First-principles data

According to HSE06+D3(BJ), C26H26S2 [P-1, #2] (remark: doubtful: the cell isn't fully relaxed) has a volume of 9 A^3/atom. When C26H26S2 (P-1) is measured, the volume is 9.44 Å³/atom (120 K, diffraction). According to r2SCAN, Al4CuCoO8 [F-43m, #216] has a volume of 9 A^3/atom. At the r2SCAN level, FeAlO4 [P21/c] (remark: not the ground state) shows a volume of 9 A^3/atom. According to PBEsol, La4SnSe3 [I4/mmm] (-1.5% uniaxial strain along [110]) has a volume of 29 A^3/atom. According to HISS, Ti2Co5NiAl4 [I4/mmm] (remark: doubtful: the cells may differ in a second way, such as a distortion that only some of them made, so their differences needn't come from the stated change) has a volume of 12 A^3/atom. According to PBEsol+D3(BJ), CdKCO3Cl [P-6m2, #187] has a volume of 16 A^3/atom. At the rVV10 level, NiCo4RhPt2 [P4/mmm, #123] shows a volume of 13 A^3/atom. At the r2SCAN+rVV10 level, AgNiTi4 [P4/mmm, #123] (biaxially strained by -2% in the (110) plane) shows a volume of 15 A^3/atom. According to HSE06, Mn4NbTi [P-3m1, #164] has a volume of 12 A^3/atom. At the EAM (force field) level, CuPt [C2, #5] (biaxially strained by -3.6% in the (100) plane) shows a volume of 12 A^3/atom. According to rev-vdW-DF2, Al2B2N3P [R3m, #160] has a volume of 10 A^3/atom. According to r2SCAN, Al3Ru7 [C2/m, #12] (pressurized to 2 GPa) has a volume of 14 A^3/atom.